Si–N bond-breaking reaction of Si(OH)3-NH2 (a cluster representing silicon nitride) with F⁻ and NH4⁺ in water, associative route in 1 M pre-associated etchant with 3 extra explicit solvent waters, an alternative to the lowest-lying route located | ωB97M-V/SMD//B3LYP-D4 (remark: this method missed its lab check; ωB97M-V's Si-N barriers are far below those from measured etch rates) | Gibbs energy of activation at 25 °C taken as the largest increase from the reactants or any preceding minimum 41.6 kJ/mol
single gas-phase pair of neutral Mn and Ge atoms, lowest electronic state obtained, classical binary collision, repulsive part of the potential only, energy in the centre-of-mass frame | scalar-relativistic LDA (remark: not checked against measurements) | momentum-transfer cross section at 100 eV 3.58 Å² | momentum-transfer cross section at 300 eV 2.22 Å² | momentum-transfer cross section at 1000 eV 1.15 Å² | momentum-transfer cross section at 3000 eV 0.586 Å²
beta-Nb2N (P-31m) | optB88-vdW//rev-vdW-DF2 (remark: not checked against measurements) | heat of formation -1.03 eV/atom [experiment: formation enthalpy -255.6 kJ/mol, or -0.8832 eV/atom (298.15 K, combustion bomb calorimetry)]
corundum (Al2O3), Sb_Al, ground-state configuration in each charge state | r2SCAN (remark: not checked against measurements) | minimum principal component of the elastic dipole tensor for q = 0 (positive = expansive) 14.5 eV | intermediate eigenvalue of the elastic dipole tensor in charge state 0 (positive for lattice expansion) 27.8 eV | largest principal value of the elastic dipole tensor in charge state 0 (positive for lattice expansion) 27.8 eV